Simulation summary

Within B3LYP, hexaindium heptasulfide in P21/m, #11 (structure relaxed at the r²SCAN level) is found to have a calculated Eg of 1.2 eV. Experiment gives it a band gap of 0.64 eV (single crystal, electrical conductivity and Hall coefficient against temperature). Within HSE06+D3, ilmenite-type sodium metabismuthate is found to have a ΔHf of -1.2 eV per atom. Within vdW-DF-cx, orthorhombic perovskite NaOsO3 is found to have a cell length a of 5.380 Å, a unit-cell parameter b of 7.571 Å and a unit cell dimension c of 5.332 Å. As measured, it has a = 5.384, b = 7.58, c = 5.328 Å (synchrotron powder XRD, on the paper's own axes). rock-salt thorium nitride was studied in OFR2, where its cell length a equals 5.137 Å. In experiments on ThN (Fm-3m), a = 5.159 Å (fcc).